First-principles data

ottemannite Sn2S3, temperature: 300 by self-consistent phonons (a learned potential corrected by r²SCAN+rVV10, on DFT's structure as the potential relaxed it when warm) -> lowest static frequency in the superlattice at 300 K by SCPH in a potential corrected to r2SCAN 22 cm⁻¹, static frequency of the softest mode that doubles the cell at 300 K by SCPH in a potential corrected to r2SCAN 22 cm⁻¹, static frequency of the lowest optical mode at Γ at 300 K by SCPH in a potential corrected to r2SCAN 32 cm⁻¹, anharmonicity σ at 300 K by SCPH in a potential corrected to r2SCAN+rVV10 0.23, volume at 300 K by SCPH in a potential corrected to r2SCAN 23.99 Å³ per atom, vibrational free energy at 300 K by SCPH in a potential corrected to r2SCAN -19.5 meV per atom [experiment: volume = 23.34 Å³/atom (diffraction)]
K7NaSe3 (P63mc) by r²SCAN+rVV10 -> energy of formation -0.9 eV per atom
VSbO4 (Cc) by DFT-HSE06 -> theoretical least direct gap 2.64 eV
orthorhombic Bi2Yb (Cmcm) by DFT-PBEsol -> resistivity at 300 K 22 μΩ cm
rhombohedral Rb2SrC2O6 (R-3m) by DFT-r2SCAN -> energy of formation -2.1 eV per atom
tetragonal AcB2C2 (I4/mcm) by PBEsol, at 300 K with vibrations -> volume at 300 K with vibrations by PBEsol 12.29 Å³ per atom
orthorhombic Nb4Na2O11 (Cmm2) by DFT-r2SCAN -> energy of formation -2.8 eV per atom
cubic FeN (F-43m) by DFT-r2SCAN -> theoretical least direct gap 0.83 eV